KAg$_3$Cd(CN)$_6$ (P312) was studied in DFT-r2SCAN, where its density equals 3.10 g/cm³, its energy above competing phases equals 310 meV/atom and its cohesive energy equals 4.79 eV/atom.

TiCrAl (Imma) was studied in DFT-r2SCAN, where its calculated band gap equals 0.00 eV.

Within DFT-PBE, MgIn$_3$ (Pm$\bar{3}$m) is found to have a calculated band gap of 0.00 eV.

Within HSEsol, Ca2PdN2 (Immm) is found to have a net magnetic moment of 0.00 μB per atom.

Li$_5$Pt$_2$H$_{12}$ (C2) was studied in DFT-r2SCAN, where its density of H s states at the Fermi level equals 0.064 per eV per atom of any kind.

CaFe3O5 (Cmcm) was studied in DFT-PBE, where its volume equals 10.7 Å³ per atom. Measurements on CaFe3O5 (Cmcm) find a volume of 10.62 Å³/atom (diffraction).

Within DFT-r2SCAN, Mo$_3$B$_2$ (Cmmm) is found to have a formation energy of -0.39 eV per atom.

Sr$_2$LuTaO$_6$ (I4/m) was studied in r²SCANh, where its calculated least direct gap equals 5.19 eV and its density equals 7.58 g/cm³.

LuTaO$_4$ (P2$_1$) was studied in DFT-HSE06, where its calculated least direct gap equals 4.93 eV.

Mg$_3$Fe$_2$SnS$_8$ (R$\bar{3}$m) was studied in DFT-r2SCAN, where its formation energy equals -0.95 eV per atom.

Within PBE against the same mixture, Th$_7$Ni$_3$As$_{14}$ (Imm2) (compare: mixture) is found to have an energy in PBE above the mixture of its competing phases of 22 meV per atom.

Within the Hubbard-I limit (on PBEsol, with multiplets scaled to measurement), LiEu$_2$SbO$_6$ (R3) is found to have a valence of the lanthanide in the Hubbard-I limit of 3 and a charge-transfer energy from the filled bands to the 4f shell of 3.1 eV.